First-principles data

We ran LDA (VWN) on Zr2TiTaSi8 (P2, No. 3) and found that its calculated band gap is 0.00 eV. We ran r2SCAN meta-GGA on Ga3PSb2 (I-4m2) (on the lattice of Al3PSb2) and found that its calculated band gap is 0.40 eV. When alpha-BiF3 is calculated with HSE06@PBE, the calculated band gap is 5.98 eV. When AlNi3 (Pm-3m) is measured, the band gap is 0 eV (Cu3Au type, a metal, no gap). When γ′-AlNi3 (Pm-3m) is calculated with WC, the calculated band gap is 0.00 eV. When SiGe7 (Pmm2) (+1.5% shear strain between [100] and [010]) is calculated with GFN1-xTB (tight binding) (remark: doubtful: so small a gap may close between the k-points), the calculated band gap is 0.06 eV. When V3InO6 (R3, No. 146) (lattice fixed to that of V3GaO6) is calculated with PW91, the calculated band gap is 0.00 eV. When ordered Hf0.5Zr0.5O2 (Pc, No. 7) (+1.6% biaxial strain in (001), no Poisson relaxation) is calculated with HSE06@PBE, the calculated band gap is 5.79 eV. Experimentally, Ga0.75Al0.25N (alloy, amorphous) has an optical gap of 4.1 eV (film, from transmission cutoff near 300 nm, UV-visible transmission). When ordered Ga0.75Al0.25N (Pmm2, No. 25) is calculated with HSE06@PBE, the calculated band gap is 3.58 eV. Experimentally, KF (Fm-3m) has an optical gap of 9.8 eV (lowest absorption peak). We ran DFT-LDA on rocksalt KF and found that its calculated band gap is 6.39 eV. When HfTaNbC3 (P3m1) (-2% uniaxial strain along [0001]) is calculated with DFT (PBE), the calculated band gap is 0.00 eV. Experimentally, Si0.5Ge0.5 (alloy, amorphous) has an optical gap of 1.43 eV (film, hydrogenated a-Si,Ge:H, about 50 at.% Ge, magnetron sputtered, Tauc plot). When ordered Si0.5Ge0.5 (P3m1, No. 156) is calculated with HSE06@PBE, the calculated band gap is 0.98 eV. Measurements on HfO2 (P21/c) at ambient pressure find a band gap of 5.9 eV. We ran revPBE on HfO2 (P42/nmc) (at 3 GPa) and found that its calculated band gap is 4.70 eV. We ran PBE+D3(BJ) on TaS2 (R-3m, No. 166) ((0001) biaxial strain, ε = -1.5%) and found that its calculated band gap is 0.00 eV. We ran HSE06@PBE on K3Au3Sb2 (R-3m, No. 166) and found that its calculated band gap is 1.55 eV. We ran HSE06@PBE on ordered MgS0.25Se0.75 (Cm, No. 8) (Cm-type order, 46% pairs of dissimilar atoms) and found that its calculated band gap is 3.70 eV. In the lab, NbP (I41md) at ambient pressure shows a band gap of 0 eV (a metal, no gap). We ran HSE06 hybrid DFT on NbP (I41md, No. 109) (under an applied pressure of 2.5 GPa) (remark: doubtful: the step to a band edge, which was taken from another method's bands, may not hold here) and found that its calculated band gap is 0.00 eV. Experimentally, unstrained AlP (F-43m) has a band gap of 2.45 eV (300 K, indirect absorption edge). When zinc-blende AlP (F-43m) (on the lattice of GaP) is calculated with GW (G0W0@PBE), the calculated band gap is 2.36 eV. When Si2N2O (Cmc21, No. 36) (-1% uniaxial deformation along [001]) is calculated with HSE06@PBE, the calculated band gap is 6.46 eV. Measurements on ZnS (sphalerite, F-43m) at ambient pressure find a band gap of 3.6 eV. We ran PBE+D4 on 10H-ZnS (under an applied pressure of 4.5 GPa) and found that its calculated band gap is 2.28 eV. When TaW3Se8 (Pmm2, No. 25) ((010) biaxial strain, ε = -1.5%) is calculated with PBE+D3(BJ), the calculated band gap is 0.00 eV. When MoGeO4 (I-4m2, No. 119) is calculated with DFT-LDA, the calculated band gap is 0.00 eV. We ran rSCAN on Cd3BiNAs2 (P-6m2, No. 187) (under an applied pressure of 6 GPa) and found that its calculated band gap is 0.00 eV. As measured, LaNbO4 (monoclinic fergusonite, C2/c) has a band gap of 4.35 eV (powder, UV-vis diffuse reflectance). When LaNbO4 (P-4m2) is calculated with DFT (PBEsol), the calculated band gap is 1.29 eV. When HfVMoN3 (P3m1, No. 156) (under an applied pressure of 4.5 GPa) is calculated with DFT (PBE), the calculated band gap is 0.19 eV. When ordered Ge0.5Si2.5N4 (Pm, No. 6) ((010) biaxial strain, ε = +3%) is calculated with r2SCAN0, the calculated band gap is 6.18 eV. When CdCoO3 (P4/mmm, No. 123) is calculated with PBE+U, the calculated band gap is 0.00 eV. In the lab, Ba0.5Sr0.5TiO3 (alloy, Pm-3m) shows an optical gap of 3.05 eV (film, spin-coated at 5500 rpm on Si(100), annealed 850 C, reflectance Tauc plot). We ran HSE06 hybrid DFT on BaSrTi2O6 (Amm2) and found that its calculated band gap is 3.45 eV. Experimentally, unstrained RuSb2 (marcasite, Pnnm) has a band gap of 0.29 eV (single crystal, electrical resistivity). We ran vdW-DF-C09 on marcasite-type RuSb2 ((001) biaxial strain, ε = +2.4%) (remark: doubtful: the gap is so narrow that the bands may be crossed or inverted) and found that its calculated band gap is 0.08 eV. When HfSnSi2O8 (Cmmm) is calculated with r2SCAN meta-GGA, the calculated band gap is 3.55 eV. Experimentally, CuAl0.5Ga0.5O2 (alloy, R-3m) has a band gap of 2.84 eV (optical absorption). When Cu2GaAlO4 (P2/m) is calculated with WC, the calculated band gap is 1.43 eV. Experiment gives CuBr (F-43m) at ambient pressure a band gap of 3.07 eV. When CuBr-V (under an applied pressure of 2 GPa) is calculated with DFT (PBE), the calculated band gap is 0.46 eV. We ran PBEsol+U on CdCo2O3 (C2/m) and found that its calculated band gap is 0.31 eV.